## CN<sub>2</sub>NbTi<sub>2</sub> (P-3m1), -1.5% biaxial strain parallel to (0001)
PBEsol results
mean atomic volume: 9.7 Å3/atom

## Hf2ZrTiN4 (C2/m)
r2SCAN results
mean atomic volume: 11.3 Å3/atom

## ordered TiSi<sub>0.5</sub>Ge<sub>0.5</sub> (Pmmm)
r2SCAN results
mean atomic volume: 15.3 Å3/atom

## HfN<sub>3</sub>TaTi (P-3m1), P-3m1 atomic arrangement with 0% mixed pairs
MACE-MPA-0 (machine-learned potential) results
mean atomic volume: 10.7 Å3/atom

## rocksalt SZn (Fm-3m)
PBEsol results
mean atomic volume: 15.8 Å3/atom
expt.: SZn (10-layer polytype, P63mc): volume = 19.76 Å³/atom (diffraction)

## β-NaS (P63/mmc), -1% uniaxial strain along [0001]
PBE+D4 results
mean atomic volume: 21.7 Å3/atom
expt.: unstrained NaS (R-3m): volume = 26.23 Å³/atom (diffraction)

## In3Ga3As5Sb (Cm), +0.75% uniaxial strain along [010]
PET-MAD-S 1.6 (machine-learned potential) results
mean atomic volume: 26.6 Å3/atom

## PbSnAs2 (R3m), +1.6% biaxial strain in the (0001) plane
optB86b-vdW results
mean atomic volume: 34.6 Å3/atom

## anti-CdI2-type CTa<sub>2</sub>, under an applied pressure of 5 GPa
PET-MAD-S 1.6 (machine-learned potential) results
mean atomic volume: 13.5 Å3/atom
expt.: CTa2 (P-3m1) at ambient pressure: volume = 13.77 Å³/atom (293 K, diffraction)

## Cd4SSeTe2 (Pm), -0.5% uniaxial strain along [010]
PBE results
mean atomic volume: 31.6 Å3/atom

## Rb2Mn3SnO9 (P63/m)
PBE+U results
mean atomic volume: 16.9 Å3/atom

## Ag2Se (I4/mmm)
r2SCAN results
mean atomic volume: 21.8 Å3/atom
expt.: Ag2Se (P212121): volume = 19.86 Å³/atom (290 K, diffraction)